Calculated properties

formula; symmetry; system; experiment; method; remark; result
CsRb3Ag2PAs; Pm; -; -; HSE06; -; volume 33.9 Å³/atom
MgNb2S4; Pnnm; (001) surface, 8.4 Å film; -; r²SCAN; -; electron affinity 4.18 eV
Ga7AlTe2Se6; P3m1; I_Se defect (site 5 of 6), 1 out of 18; -; r²SCAN+D3(BJ); -; "lattice constant a 3.854 Å; lattice constant c 32.61 Å; mean distance from the doped site to its 3 nearest neighbours 2.819 Å; change in volume per atom 0.867 %"
(10-10)-oriented Zr3Rh2NiGa3 surface; P-62m; 6.2 Å thick film; -; PBEsol+DMFT; -; "largest lasting moment of a d shell in the paramagnet 0.087 μB; largest instantaneous moment of a d shell 1.222 μB; mass enhancement of the quasiparticles 1.045"
Nb2CoPt; P4/mmm; -; -; r²SCAN; -; density of states within about 0.4 eV of the Fermi level 0.763 states/eV per atom
W2Mo; I4/mmm; (101) surface, 11.9 Å film; -; HSE06; doubtful: it includes the strain energy of another functional's geometry; surface energy 4.09 J/m2
K2AgCoH6; P-3m1; -; -; HSE06; -; formation energy -0.21 eV/atom
PdNb2S3Se3; Cm; two-dimensional (2D) nanosheet, 2L; -; LDA; -; calculated band gap 0.00 eV
half-Heusler MgNiSb; F-43m; -; -; HSEsol; -; density of states within about 0.4 eV of the Fermi level 0.357 states/eV per atom
Ca2Au4SO7; P1; closely spaced impurity pair; -; PBEsol; -; interaction energy of the pair (negative for attraction) -0.449 eV
YPd3Se4; Pm-3n; neutral Se vacancy, 32-atom cell, from the pure elements; -; HSE06; doubtful: it includes the strain energy of another functional's geometry; formation energy 2.49 eV
Hf2Ru6C; Fm-3m; Ru_Hf^0 defect, 36-site supercell, all Δμ = 0 relative to the elemental phases; -; TM; doubtful: it includes the strain energy of another functional's geometry; formation energy 2.02 eV
InGaN2; Cc; V_Ga^0 defect (site 2 of 2), 32-site supercell, all Δμ = 0 relative to the elemental phases; -; PBEsol; -; formation energy 7.52 eV
δ-GaSe; P63mc; two-dimensional (2D) nanosheet, 3L; GaSe (P63mc): band gap = 3.0 eV (film, 2 layers, 77 K, scanning tunnelling spectroscopy); r²SCAN+rVV10; -; calculated smallest direct gap 1.817 eV
Ba2AgSbO6; I4/m; V_Sb^0 defect, 50 atoms per supercell; -; DD-r²SCANH; -; "calculated gap between filled and empty levels 0.849 eV; net spin moment of the cell 3 μB; largest spin moment on one atom 0.700 μB"
FeVO4; I-4m2; F substituting for O, 1 in 16; -; PBEsol; -; "lattice constant a 5.804 Å; lattice constant c 8.164 Å; mean distance from the doped site to its 2 nearest neighbours 1.923 Å; change in volume per atom 1.349 %"